When NaY₂FeO₆ (R-3) (under uniaxial strain of -1.5% in the [0001] direction) is calculated with HSE, the theoretical band gap is 2.76 eV.

When InGaAsSb (Pmm2) is calculated with PET-OMat-S (machine-learned potential), the volume is 29.9 Å³ per atom.

When PdAu2In3 (R3m) (at 8 GPa) is calculated with r²SCAN, the lattice constant a is 4.437 Å, the lattice constant c is 21.71 Å, the density is 11.37 g/cm³, the mean distance to the nearest neighbour is 2.671 Å, the shortest distance from In to its first shell of neighbours is 2.640 Å and the longest distance from In to its first shell of neighbours is 3.282 Å.

When Hf₂Co₃Pt₃B₂ (P4mm) is calculated with GGA-PBE, the volume is 13.5 Å³ per atom.

When PbBi₂ZrO₆ (R32) (under 6 GPa) is calculated with r²SCAN, the hole mass (harmonic mean over directions) is 0.682 m_e.

When La₂Co₃ (Cmce) (under uniaxial strain of +2.4% in the [001] direction) is calculated with r²SCAN+rVV10, the net magnetic moment is 0.50 μB per atom.

We ran AM05 on cubic perovskite SrNbO3 (Pm-3m) (-2.4% biaxial strain in the (001) plane) (remark: doubtful: it includes the strain energy of another functional's geometry) and found that its energy relative to the unstrained cell is 3.232 meV/atom.

When TaTiRe₂ (P2/m) is calculated with PET-OMAD-S (machine-learned potential), the volume is 15.4 Å³ per atom.

We ran MS2 on SrMgI₄ (R-3m) (remark: doubtful: it includes the strain energy of another functional's geometry) and found that its formation energy is -1.37 eV per atom.

When Al₄C₂Ge (R3m) is calculated with PET-MAD-S 1.6 (machine-learned potential), the elastic constant C11 is 191.3 GPa, the elastic constant C12 is 71.86 GPa, the elastic constant C13 is 60.00 GPa, the elastic constant C33 is 168.1 GPa and the elastic constant C44 is -10.17 GPa.

We ran GGA-PBEsol on a free-standing 2D crystal of CuAlAsI (biaxial strain ε∥ = +4.8%) and found that its density of states within about 0.2 eV of the Fermi level is 0.573 states/eV per atom.

When Ga₃P₂As (Imm2) is calculated with GFN1-xTB (tight binding), the volume is 22.9 Å³ per atom.

We ran LAK on In6PAs3Sb2 (P3m1) (-1.2% biaxial strain in the (0001) plane) and found that its theoretical band gap is 0.00 eV.

When GaBP₂ (I2₁2₁2₁) is calculated with GGA-PBE, the formation energy is -0.25 eV per atom.

We ran PBE+U on HCrO₂ (I4/m) and found that its largest spin moment on one atom is 2.904 μB.

We ran GGA-PBE on Pb2AlTaO6 (P4/mmm) and found that its formation energy is -2.21 eV per atom.

When ordered MoSe₁.₅Te₀.₅ (Imm2) (+1.5% isotropic strain within the (010) plane) is calculated with PBE+D3(BJ), the theoretical smallest direct gap is 0.877 eV. Measurements on MoSe1.5Te0.5 (alloy, P63/mmc) find an optical gap of 1.42 eV (1 layer, photoluminescence peak).

When cubic PbTiO₃ (Pm-3m) is calculated with PBEsol+U (remark: doubtful), the mean electron effective mass is 0.73 electron masses.

We ran GGA-PBEsol on PbSnO₃ (I4/m) (-3% isotropic strain within the (001) plane) and found that its strain normal to the (001) plane is 2.081 %.

When ordered WS₁.₂₅Te₀.₇₅ (P3m1) (under uniaxial strain of +1% in the [1-100] direction) is calculated with PBE+D3(BJ), the energy relative to the unstrained cell is 0.727 meV/atom and the uniaxial stress, positive in tension is 1.635 GPa.

When Cu2SnS3 (Cc) is calculated with SevenNet-0 (machine-learned potential), the volume is 20.4 Å³ per atom. In the lab, it shows a volume of 20.11 Å³/atom (diffraction).

We ran r²SCAN on a sheet of Zr3S5Se and found that its theoretical smallest direct gap is 1.494 eV.

When Al₂SiO₅ (C2/c) is calculated with r²SCAN (remark: doubtful: it includes the strain energy of another functional's geometry), the formation energy is -3.17 eV per atom. In experiments on Al2SiO5 (sillimanite, Pnma), the formation enthalpy is -3.3511 eV/atom (298 K).

When Sr₂TiRuO₆ (P4/mmm) (+2.4% (001) biaxial strain, out-of-plane dimension fixed) is calculated with GGA-PBEsol (remark: doubtful), the net magnetic moment is 0.06 μB per atom.

We ran PET-OMAD-S (machine-learned potential) on PtTl₄ (Im-3m) (under 4 GPa) and found that its volume is 26.1 Å³ per atom.

When 2H-WSe₂ (P6₃/mmc) is calculated with HSE, the theoretical smallest direct gap is 1.935 eV. Measurements on it find a smallest direct gap of 1.78 eV (2H, single crystal, 117 K, A exciton series limit, n = 2 to 5, thickness above 200 nm, exciton absorption series).

We ran GGA-PBE on MgSnO₃ (C2/m) and found that its density is 4.822 g/cm³, its mean distance to the nearest neighbour is 2.006 Å, its lattice constant a is 12.22 Å, its lattice constant b is 3.273 Å, its lattice constant c is 6.878 Å and its β of the conventional cell is 107.0 °.

We ran GGA-PBEsol on Ag₃Co₃Sn₂ (R3m) (spin polarization neglected) and found that its density of states within about 0.4 eV of the Fermi level is 1.044 states/eV per atom.

When Ge₃C (P-4m2) is calculated with GFN1-xTB (tight binding), the shear modulus (Hill average) is 46.71 GPa, the Young's modulus (Hill average) is 120.5 GPa, the elastic constant C11 is 163.2 GPa, the elastic constant C12 is 57.42 GPa, the elastic constant C13 is 66.85 GPa and the elastic constant C33 is 151.9 GPa.

We ran r²SCAN on Cd₆TeS₃Se₂ (Cm) (+1% isotropic strain within the (001) plane) and found that its volume is 28.2 Å³ per atom.

We ran GGA-PBEsol on NiFe₂ (Fm-3m) and found that its largest spin moment on one atom is 2.727 μB, its Drude plasma energy (mean over directions) is 5.365 eV and its resistivity times mean free path, ρλ (mean over directions) is 7.544 10⁻¹⁶ Ω m².

We ran PBE+U on LiFeWO₄ (P4₃22) and found that its volume is 11.9 Å³ per atom.